DFT results

KMn₂H₇ in Cmmm was studied in r2SCAN, where its heat of formation equals -0.08 eV atom⁻¹.

Within vdW-DF3-opt1, Ta2Nb2SiC2 in R3m (remark: doubtful: it includes the strain energy of another functional's geometry) is found to have a heat of formation of -0.47 eV atom⁻¹.

Within SevenNet-0 (machine-learned potential), Ba2Bi2O7 in C2/m is found to have a heat of formation of -1.55 eV atom⁻¹.

LaSc3O6 in Imm2 was studied in SCAN (remark: doubtful: it includes the strain energy of another functional's geometry), where its heat of formation equals -3.82 eV atom⁻¹.

ScTiFe₂C in P4/mmm was studied in LDA, where its heat of formation equals -0.26 eV atom⁻¹.

Within HSE06, KUF₆ in R3̄ is found to have a heat of formation of -3.69 eV atom⁻¹. As measured, KUF6 (C2/m) has a formation enthalpy of -2715 kJ/mol (298.15 K, solution calorimetry).

CaCe₂O₄ in Fd3̄m was studied in BEEF-vdW, where its heat of formation equals -3.26 eV atom⁻¹.

CaZnO2 in Pmmn was studied in PBEsol, where its heat of formation equals -2.20 eV atom⁻¹.